DFT results

[HSE] InKCl₃ (R3, rhombohedral): computed largest E_g near the Fermi energy = 3.298 eV, computed highest occupied to lowest unoccupied eigenvalue gap = 3.298 eV
[SCAN0] Zn₅Mg₂O₇ (R-3m, rhombohedral): computed largest E_g near the Fermi energy = 4.650 eV, computed highest occupied to lowest unoccupied eigenvalue gap = 4.650 eV
[HSE] RhInF₆ (R-3, rhombohedral), cobalt replacing rhodium (Co_{Rh}), on 1 of 4 sublattice sites (remark: doubtful): computed largest E_g near the Fermi energy = 1.447 eV
[r2SCAN+rVV10] stannite-type CCdTS, iridium replacing tin (Ir_{Sn}), on 1 of 4 sublattice sites: computed largest E_g near the Fermi energy = 0.311 eV, computed highest occupied to lowest unoccupied eigenvalue gap = 0.000 eV; vs lab value: undoped Cu2CdSnS4 (tetragonal, I-42m): band gap = 1.39 eV
[HISS] aluminum nitride (Fm-3m, cubic), gold replacing aluminum (Au_{Al}), on 1 of 16 sublattice sites: computed largest E_g near the Fermi energy = 2.697 eV, computed highest occupied to lowest unoccupied eigenvalue gap = 2.296 eV, net magnetic moment of the simulation cell (spin only) = 2 μ_B, maximum site-projected spin moment = 0.884 μ_B; vs lab value: undoped AlN (phase not stated): band gap = 6.2 eV (extrapolated to 0 K, Varshni fit)
[HSE] zinc-blende HgSe (F-43m), Bi substituting for Hg, 1 in 16: computed largest E_g near the Fermi energy = 0.535 eV, computed highest occupied to lowest unoccupied eigenvalue gap = 0.000 eV; vs lab value: undoped HgSe (F-43m): band gap = 0.0 eV (zero-gap material)
[HSE] Ba2GeP2 (P21/c): computed largest E_g near the Fermi energy = 0.944 eV, computed highest occupied to lowest unoccupied eigenvalue gap = 0.944 eV
[GGA-PBEsol] Hf3Zr2S4Se6, Bi substituting for Hf (next to 6 Se) in a sheet, 1 in 6: computed largest E_g near the Fermi energy = 0.701 eV, computed highest occupied to lowest unoccupied eigenvalue gap = 0.000 eV
[HSE] InMg₂NaSe₄ (I-42m, tetragonal), gallium replacing indium (Ga_{In}), on 1 of 5 sublattice sites: computed largest E_g near the Fermi energy = 3.007 eV, computed highest occupied to lowest unoccupied eigenvalue gap = 3.007 eV
[HSE] Pb2GeBr6 (P-31m): computed largest E_g near the Fermi energy = 2.959 eV, computed highest occupied to lowest unoccupied eigenvalue gap = 2.959 eV
[GW (G0W0 from HSE06)] Ga₃PAsSb (Pmn2₁, orthorhombic), neutral antisite arsenic on the phosphorus sublattice (As_{P}), 24-atom host supercell: computed largest E_g near the Fermi energy = 1.200 eV, computed highest occupied to lowest unoccupied eigenvalue gap = 1.200 eV
[GGA-PBEsol] Al3GaN4 (P3m1), neutral Al vacancy (site 3 of 3), 32-atom cell (remark: doubtful: the moment doesn't fit the electron count, so bands are partly filled on this k-mesh): computed largest E_g near the Fermi energy = 2.158 eV, computed highest occupied to lowest unoccupied eigenvalue gap = 0.000 eV; vs lab value: Al0.75Ga0.25N (alloy, wurtzite, P63mc): band gap = 5.25 eV (film, 300 K, deep-UV photoluminescence)